Task: estimate the DFT-LDA result for Hf3MoN2 (space group Amm2).
Answer: calculated E_gap 0.00 eV

Q: What does RPBE give for Ti2TaNbNi4Al8 (space group Fmm2)?
A: The DOS near EF (about ±0.4 eV) is 0.785 states/eV per atom and the mixing enthalpy with respect to Pmm2 TiTaNi2Al4 and Pmm2 TiNbNi2Al4 is -0.389 meV atom⁻¹.

Task: estimate the DFT-LDA result for an isolated sheet of TiPBr (space group Pmmn) (2 layers thick).
Answer: DOS near EF (about ±0.2 eV) 0.199 states/eV per atom

Q: What does DFT-LDA give for an isolated sheet of GeSb2Te4 (GST124) (space group R3m) (1L) (remark: doubtful)?
A: The ionization energy is 5.33 eV.

Task: estimate the PET-MAD-S 1.6+D3(BJ) (machine-learned potential) result for Sc5AlIn2N8 (space group P2).
Answer: polycrystalline shear wave velocity 5.090 km/s and elastic Debye temperature θD 750.7 K

Task: estimate the DFT (PBEsol) result for AgBiSCl2 (space group Cmcm).
Answer: E_form -0.65 eV atom⁻¹

Q: What does DFT-LDA give for Zn2SiGeP4 (space group I-4)?
A: The E_form is -0.28 eV atom⁻¹.

Task: estimate the PET-MAD-S 1.6 (machine-learned potential) result for Mg3Cd3S3TeSe2 (space group P31m).
Answer: E_form -1.10 eV atom⁻¹

Q: What does DFT (PBE) give for the (010) surface of Mg2SnS3 (space group Immm) (5.5 Å film)?
A: The ionization energy is 5.09 eV.

Q: What does DFT (PBEsol) give for rutile-type ruthenium dioxide?
A: The DOS near EF (about ±0.4 eV) is 0.638 states/eV per atom, the intraband plasma frequency ωp (isotropic average) is 3.639 eV, the unscreened plasma energy in the basal plane is 3.635 eV, the Drude plasma energy ħω_p along the c axis is 3.648 eV, the ρ0λ averaged over transport directions is 11.72 10⁻¹⁶ Ω m² and the ρ0λ within the basal plane is 12.05 10⁻¹⁶ Ω m².
Experimentally, RuO2 (P42/mnm) has a plasma energy of 5.22 eV (Drude term of Drude-Lorentz fit, bulk) and a plasma energy of 3.16 eV (in the basal plane, for light polarised along a, at 10 K and at room temperature, from optical reflectivity, on a single crystal).

Task: estimate the DFT (PBE) result for a (100)-oriented surface of HfSnO4 (space group P21/m) (film 11.3 angstroms in thickness).
Answer: γ_surf 1.09 J/m²

Q: What does DFT (PBE) give for a neutral Sc vacancy defect (VSc) (11-fold site) in Sc2In (space group P63/mmc) (36-atom host supercell)?
A: The average outward breathing displacement of the defect's nearest neighbours is -0.092 Å and the largest displacement magnitude among host-lattice atoms is 0.112 Å.

Task: estimate the DFT (PBEsol) result for PbGeSi6C6Sn2 (space group Pm).
Answer: DOS near EF (about ±0.4 eV) 0.166 states/eV per atom

Q: What does DFT (PBE) give for Zn replacing Ni (ZnNi) (3-fold site) in Fe3Ni20B6 (space group Fm-3m) (1-in-20 replacement)?
A: The net μ_spin per cell is 11.96 μ_B and the maximum local spin moment is 3.158 μ_B.

Q: What does PBE+D3(BJ) give for a neutral In vacancy defect (VIn) (next to 2 P and 2 Sb) in In3P2Sb (space group I-4m2) (30-atom host supercell)?
A: The calculated energy of the lowest unoccupied state relative to the highest occupied state is 0.000 eV.

Task: estimate the PW91 result for a neutral Mo vacancy defect (VMo) in 2H-molybdenum disulfide (24-atom supercell at +2% (0001) epitaxial strain) (remark: doubtful: the moment doesn't fit the electron count, so bands are partly filled on this k-mesh).
Answer: net μ_spin per cell 1.812 μ_B and maximum local spin moment 0.240 μ_B

Task: estimate the GFN1-xTB (tight binding) result for Co2NiPtSi8 (space group P2/m).
Answer: elastic Debye temperature θD 219.8 K

Task: estimate the DFT (PBEsol) result for CoNi2Si6 (space group Immm).
Answer: cell length a 3.783 Å, b 5.332 Å and cell parameter along the c axis 11.35 Å

Task: estimate the DFT (PBEsol) result for the (110) surface of Mn2CoNi (space group P4/mmm) (6.1 Å film).
Answer: total magnetic moment per atom 2.10 Bohr magnetons per atom

Task: estimate the DFT (PBE) result for an isolated sheet of Bi2GaSbS6 (remark: doubtful: it includes the strain energy of another functional's geometry).
Answer: E_mix (reference: BiSbS3 and BiGaS3 sheets of the same type) 20.19 meV atom⁻¹

Task: estimate the MACE-MPA-0 (machine-learned potential) result for Cu4Al3 (space group R-3m).
Answer: incompressibility 104 GPa

Task: estimate the PET-OMAD-S (machine-learned potential) result for a (100)-oriented surface of ZrSiSe (zirconium silicon selenide) (space group P4/nmm) (film 5.4 angstroms in thickness).
Answer: γ_surf 1.75 J/m²

Task: estimate the DFT (PBEsol) result for a neutral Zn vacancy defect (VZn) (site 1 of 7) in HgZn7S6Te2 (space group P3m1) (supercell size: 48 atoms, reference: pure elements).
Answer: energy of formation 1.91 eV

Q: What does DFT (PBEsol) give for a (110)-oriented surface of TiVMnCo (space group P4mm) (film 6.2 angstroms in thickness)?
A: The DOS near EF (about ±0.2 eV) is 1.163 states/eV per atom, the spin polarization near the Fermi level is -34.93 % and the maximum local spin moment is 1.334 μ_B.

Q: What does DFT (PBEsol) give for GaAl2PAs2 (space group P3m1)?
A: The E_form is -0.43 eV atom⁻¹.

Task: estimate the DFT-LDA result for a neutral O vacancy defect (VO) in cubic antiperovskite Na3OCl (35-atom host supercell).
Answer: average outward breathing displacement of the defect's nearest neighbours 0.055 Å and largest displacement magnitude among host-lattice atoms 0.057 Å

Task: estimate the r2SCAN meta-GGA result for Pt4Pd (space group C2/m).
Answer: DOS near EF (about ±0.2 eV) 1.721 states/eV per atom

Task: estimate the rev-vdW-DF2 result for Bi substituting for Te (site 3 of 3) in TaMoSTe3 (space group P3m1) (16.7% Bi) (remark: doubtful: the average over energy may be far from the value at the Fermi level itself, and can even change the other way).
Answer: DOS near EF (about ±0.4 eV) 0.624 states/eV per atom

Task: estimate the r2SCAN meta-GGA result for a neutral Nb vacancy defect (VNb) (site 1 of 3) in NbSiC2 (space group P3m1) (48-atom host supercell).
Answer: DOS near EF (about ±0.4 eV) 0.322 states/eV per atom

Q: What does r2SCAN meta-GGA give for a (010)-oriented surface of Ti3CN2 (space group Cmmm) (film 12.7 angstroms in thickness)?
A: The γ_surf is 1.64 J/m².

Task: estimate the DFT (PBEsol) result for Sn replacing Al (SnAl) in fluorite-type platinum dialuminide (1-in-16 replacement).
Answer: cell length a 5.931 Å, mean dopant-site bond length (CN = 4) 2.633 Å and atomic volume change ΔΩ/Ω0 1.773 %

Q: What does DFT (PBE) give for an isolated sheet of rhombohedral graphite (carbon) (space group R-3m) (4 layers thick)?
A: The vacuum work function is 4.28 eV.
Experimentally, C (graphene, P63/mmc) has a work function of 4.5 eV (monolayer, UPS).